alpha-zinc phosphide, structure relaxed at the r²SCAN level; HSE06 with spin-orbit coupling; calculated energy band gap: 1.19 eV [experiment: band gap = 1.5 eV (300 K, direct)]
L12 Cu3Au (Pm-3m); BLYP; ΔE_f: -0.04 eV per atom [experiment: formation enthalpy = -29 kJ/mol (320 K)]